Calculations on ZnHgS2 [I-42d] with HSE06 yield a volume of 22.7 Å³ per atom. Calculations on SrCa3Au4As4 [No. 12] with GGA-PBEsol yield a volume of 22.3 Å³ per atom. Experimentally, Ba2SnO4 (I4/mmm) has a volume of 16.17 Å³/atom (diffraction). With PBEsol0, we obtain for K2NiF4-type Ba2SnO4 a volume of 15.9 Å³ per atom. With GGA-PBEsol, we obtain for Cd3SnSe4 [I-42m] (+1% uniaxial strain along [100]) a volume of 30.3 Å³ per atom. With SevenNet-0 (machine-learned potential), we obtain for HfIn [P4/nmm] (remark: doubtful: it relaxed to a cell whose proportions differ from the given one's by over 8%) a volume of 23.4 Å³ per atom. With r²SCAN, we obtain for K2GeBr4 [No. 12] (biaxially strained by +0.5% in the (001) plane) a volume of 32.2 Å³ per atom. Experimentally, LuNiSb (F-43m) has a volume of 20.04 Å³/atom (diffraction). With PET-OMat-S (machine-learned potential), we obtain for MgAgAs-type LuNiSb a volume of 20.4 Å³ per atom. In the lab, FeAlF5 (Immm) shows a volume of 11.71 Å³/atom (diffraction). Calculations on FeAlF5 [No. 71] with GGA-PBEsol yield a volume of 11.8 Å³ per atom. With r2SCAN+rVV10, we obtain for In2ZrF6 [P-3m1] (-1.2% biaxial strain in the (0001) plane) a volume of 17.3 Å³ per atom. With LDA, we obtain for GeSi5C2 [No. 25] (+3.6% uniaxial strain parallel to [100]) a volume of 14.6 Å³ per atom. With r²SCAN, we obtain for Rb5BrI4 [No. 139] a volume of 49.0 Å³ per atom. Calculations on MoRu7 [P-6m2] with r²SCAN yield a volume of 13.8 Å³ per atom. Experiment gives TaB (Cmcm) a volume of 11.21 Å³/atom (diffraction). With TM, we obtain for TaB [Cmcm] a volume of 11.2 Å³ per atom. With GGA-PBEsol, we obtain for MgZr3C [Pm-3m] a volume of 18.9 Å³ per atom. Calculations on MgCdZnWO6 [No. 146] with SevenNet-l3i5 (machine-learned potential) yield a volume of 11.8 Å³ per atom. Calculations on GaAl2P3 [No. 44] with LDA yield a volume of 20.1 Å³ per atom. Calculations on Ca3Cd2P4 [No. 12] with r²SCAN yield a volume of 22.3 Å³ per atom. Calculations on LaYAl2In2 [No. 164] with r²SCAN yield a volume of 24.7 Å³ per atom. With HSEsol, we obtain for B2 CoAl [No. 221] a volume of 10.9 Å³ per atom. Calculations on Cd2ZnSe3 [No. 119] with r²SCAN yield a volume of 26.7 Å³ per atom. In experiments on LiCl (Fm-3m), the volume is 17.00 Å³/atom (diffraction). Calculations on LiCl [P63/mmc] with HSEsol+SOC yield a volume of 19.1 Å³ per atom. With PBEsol+U, we obtain for Hg5ZnSe2Te4 [No. 156] a volume of 31.5 Å³ per atom. Calculations on AlB3P2Sb2 [No. 35] (at p = 3 GPa) with PET-MAD-S 1.6 (machine-learned potential) yield a volume of 16.4 Å³ per atom. With SevenNet-0 (machine-learned potential), we obtain for Mg2Pd3As [No. 166] a volume of 17.3 Å³ per atom.